PuH3 (P63/mmc): theory against experiment

Density. Calculations give 10.73 g/cm³ with PBEsol. Experiment gives 9.61 g/cm³ (PuH3 type, hexagonal, X-ray).

Lattice constant a. Calculations give 3.674 Å with PBEsol. Measurements give 3.78 Å (quoted experiment).

Lattice constant c. Calculations give 6.542 Å with PBEsol. Experiment gives 6.76 Å (PuH3 type, hexagonal).